At the PBE level, Ca5MnAl4Ge5 [P3m1] shows a net moment of 0.3 μB/atom.

At the PBE level, VMoS₂Se₂ [P6̄m2, #187] shows a net moment of 0.1 μB/atom.

At the revPBE level, aluminum ruthenium oxide (AlRuO₃) [Pm3̄m, #221] (remark: not the ground state; doubtful) shows a net moment of 1.0 μB/atom.

At the LDA level, BaFe2S4 [P6322] shows a net moment of 0.0 μB/atom.

According to HSE06, HfVO4 [P-4m2] (at 20 GPa) has a net moment of 0.2 μB/atom.

According to LDA, 1T-FeI₂ (uniaxial [112̄0] strain of +2%, laterally clamped) has a net moment of 0.0 μB/atom.

At the PBE level, the Co-Al compound CoAl [P6₃/mmc, #194] shows a net moment of 0.3 μB/atom.

At the PW91 level, CdMnTe2 [Cm] (-1.5% uniaxial strain along [010]) shows a net moment of 0.0 μB/atom.

At the PBE level, the Fe-Co-Pd compound FeCo₂Pd [Pmm2, #25] shows a net moment of 1.6 μB/atom.

According to PBE, the Mn-Al compound Mn₃Al [I4/mmm, #139] (+2% (001) biaxial strain) has a net moment of 0.3 μB/atom.

At the r2SCAN level, manganese nickel oxide (Mn₅NiO₈) [P1, #1] shows a net moment of 0.6 μB/atom.

At the r2SCAN level, MnSbO₃ [C2/c, #15] (AFM, alternating (100) planes) shows a net moment of 0.0 μB/atom.

At the LDA level, CrBr2 [P-3m1] shows a net moment of 1.3 μB/atom.

According to PBE+D3(BJ), indium vanadium telluride (InVTe₄) [P2₁/m, #11] (magnetic ordering: ferromagnetic) has a net moment of 0.2 μB/atom.

At the r2SCAN level, Heusler MnCo₂Ga [Fm3̄m, #225] shows a net moment of 1.1 μB/atom. In experiments on it, the saturation moment per atom is 1.012 μB (L21 full Heusler (Cu2MnAl type), magnetometry).

According to HSE03, cesium manganese nickel fluoride (Cs₄MnNi₃F₁₂) [R3̄m, #166] has a net moment of 0.6 μB/atom.

According to RPBE, iron nickel oxide (FeNiO₂) [C2/m, #12] (uniaxial [010] strain of +1%, laterally clamped) has a net moment of 0.0 μB/atom.

At the LDA level, the Pt-Ir-Ag-Cu compound PtIrAgCu [P3m1, #156] (remark: doubtful) shows a net moment of 0.0 μB/atom.

According to r2SCAN, vanadium chromium manganese oxide (V₂CrMnO₆) [P2₁/m, #11] has a net moment of 1.1 μB/atom.

According to PBEsol, molybdenum oxide (MoO₂) [Fm3̄m, #225] (at the lattice parameters of RhO₂) has a net moment of 0.7 μB/atom.

At the LDA level, MnCoPdNi [Pmmm] (+1% biaxial strain in the (001) plane, other dimensions held) shows a net moment of 1.4 μB/atom.

According to PBE+U, Fe₃AsO₇ [R3m, #160] (magnetic ordering: ferromagnetic) has a net moment of 1.4 μB/atom.

At the r2SCAN level, tungsten vanadium oxide (WVO₄) [Cmmm, #65] (under uniaxial strain of +1% in the [010] direction) shows a net moment of 0.4 μB/atom.

At the LDA (VWN) level, FeCo2Pt [Pmm2] shows a net moment of 1.5 μB/atom.